DFT results

formula & space group & system & expt. & method & remark & result \\
\hline
S$_5$Se$_3$TaW$_3$ & Cm & (100)-plane biaxial strain: +1% & - & GFN1-xTB (tight binding) & - & computed band gap 0.00 eV \\
AuBaP$_2$Rh & I-4m2 & - & - & DFT-r2SCAN & - & elastic tensor component C$_{33}$ 90.99 GPa; elastic tensor component C$_{44}$ 22.42 GPa; Hill-averaged Poisson ratio 0.349; longitudinal wave speed c$_L$ in a polycrystal 3.608 km/s; polycrystalline transverse sound velocity 1.738 km/s; Θ$_D$ (elastic) 209.5 K \\
O$_6$Os$_2$Sr & P6$_3$/mcm & - & - & DFT-PBEsol & - & atomic volume 14.0 Å³/atom \\
Ta3TiMn8Ga4 & Pm-3m & - & - & PET-OMat-S (machine-learned potential) & without LO-TO splitting & ω$_{max}$(Γ) 281 cm-1 \\
Nb$_2$SSe & Fmm2 & - & - & OFR2 & doubtful: it includes the strain energy of another functional's geometry & total energy minus that of the Pmm2 configuration in which 25% of pairs are unlike 9.514 meV/atom \\
AlMgZr$_6$ & Amm2 & - & - & DFT-r2SCAN & - & atomic volume 21.7 Å³/atom \\
CuInLi$_2$ & F-43m & - & - & DFT (LDA) & - & atomic volume 14.5 Å³/atom \\
Ge$_4$Ni$_3$TlY$_2$ & P-4m2 & - & - & DFT-r2SCAN & - & average DOS within approximately ±0.2 eV of the Fermi level 0.330 states/eV per atom \\
Fe2I5Br & Cm & - & - & DFT-r2SCAN & doubtful & hole conductivity effective mass (directional harmonic mean) 0.620 m_0 \\
MgNbNi$_2$ & Fm-3m & - & - & DFT-HSE06 & - & bulk modulus 158 GPa \\
CrWB8 & Pmn21 & - & - & PET-OMat-S (machine-learned potential) & - & atomic volume 8.0 Å³/atom \\
BaCu$_2$Ga$_2$Y & P-3m1 & - & - & PBEsol+SOC & - & average DOS within approximately ±0.2 eV of the Fermi level 0.720 states/eV per atom \\
PbS$_3$Se$_2$Zn$_4$ & C2/m & - & - & DFT-r2SCAN & - & atomic volume 19.9 Å³/atom \\
C$_2$Cr$_3$ & Cmcm & (001)-plane biaxial strain: +3% & unstrained C2Cr3 (Pnma): volume 8.98 Å³/atom (diffraction) & DFT-PBEsol & - & atomic volume 9.0 Å³/atom \\
Ca$_2$GaInN$_2$ & P4mm & - & - & DFT-r2SCAN & - & ΔE$_f$ -0.79 eV atom⁻¹ \\
BaCoLa$_2$ & R-3m & - & - & TM & - & atomic volume 35.9 Å³/atom \\
Au$_3$BrI$_2$ & Imm2 & - & - & HSEsol & - & electron effective mass 0.21 m_0 \\
Cu$_5$NiRu$_4$ & P3m1 & - & - & MACE-MPA-0 (machine-learned potential) & - & softest optical mode frequency at q = 0 (negative if unstable) 36.28 cm-1 \\
Nb$_2$Ni & Fmmm & - & - & DFT-PBEsol & - & atomic volume 15.1 Å³/atom \\
NbS$_{12}$Sn$_2$Ta$_3$ & P1 & - & - & DFT (LDA) & doubtful: it includes the strain energy of another functional's geometry & ΔE$_f$ -0.80 eV atom⁻¹ \\
CdF$_3$Tl fluoroperovskite & Pm-3m & - & - & HSE06+BSE & - & median optical excitation energy 7.299 eV \\
FeIr$_3$Ni$_2$ & Cmmm & constrained to the FeCo$_3$Ni$_2$ lattice & - & SevenNet-0 (machine-learned potential) & - & bulk modulus 548 GPa \\
F$_6$SiSr & R-3 & - & - & DFT-PBEsol & - & median optical excitation energy 16.70 eV \\
WZr$_8$ & I4/mmm & - & - & BEEF-vdW & doubtful: it includes the strain energy of another functional's geometry & ΔE$_f$ 0.10 eV atom⁻¹ \\
Ni$_3$Te$_4$ & R-3m & under an applied pressure of 20 GPa & - & r²SCAN-L & - & average DOS within approximately ±0.2 eV of the Fermi level 0.613 states/eV per atom \\
Pt$_3$S$_5$Se$_5$Sn$_2$ & P3m1 & under an applied pressure of 2 GPa & - & rev-vdW-DF2 & - & average DOS within approximately ±0.4 eV of the Fermi level 0.185 states/eV per atom \\
BiSnTl & R3m & - & - & DFT-r2SCAN & - & computed band gap 0.00 eV \\
Al$_5$As$_4$Sb & I-4 & ε_[001] = +0.75%, uniaxial & - & DFT-HSE06 & doubtful & electron effective mass 0.31 m_0 \\
MoP$_2$ & Cmc2$_1$ & - & - & SG4 & - & atomic volume 14.2 Å³/atom \\
Cd$_3$HgSe$_2$Te$_2$ & R3m & (10-10)-plane biaxial strain: -1% & - & DFT-PBEsol & - & atomic volume 31.1 Å³/atom \\
Ru2Sn3Pb & Fmm2 & - & - & rMS-RPBEl & - & ΔE$_f$ -0.05 eV atom⁻¹ \\
BGaN$_2$ & C2/m & - & - & r²SCAN+rVV10 & - & electron effective mass 0.46 m_0 \\